Calculated properties

We ran r2SCAN on Na3Cd2AsO6 [C2/m] and found that its calculated minimum direct band gap is 2.11 eV.

When ilmenite-type zinc metatitanate [R-3] is calculated with r2SCAN, the calculated minimum direct band gap is 3.51 eV. In experiments on it, the band gap is 3.1 eV.

We ran r2SCAN+rVV10 on Bi2Se2S [Pnma] and found that its calculated minimum direct band gap is 1.28 eV and its calculated electronic band gap Eg with SOC included is 0.80 eV.

When Nb2F5 [Im-3m] is calculated with r2SCAN, the calculated minimum direct band gap is 1.28 eV.

We ran HSE06 on the random-alloy phase of ZrS1.5Te1.5 [P2_1/m] and found that its calculated minimum direct band gap is 0.84 eV.

We ran r2SCAN on Gd3Ga5O12 [Ia-3d] and found that its calculated minimum direct band gap is 4.05 eV. When it is measured, the band gap is 5.66 eV (single crystal, spectroscopic ellipsometry and transmittance).

When InRhCl6 [C2] is calculated with r2SCAN+rVV10, the calculated minimum direct band gap is 2.19 eV.

We ran r2SCAN on kappa-Ga2O3 [Pna21] and found that its calculated minimum direct band gap is 3.16 eV. As measured, it has a smallest direct gap of 5.0 eV (ε (κ)).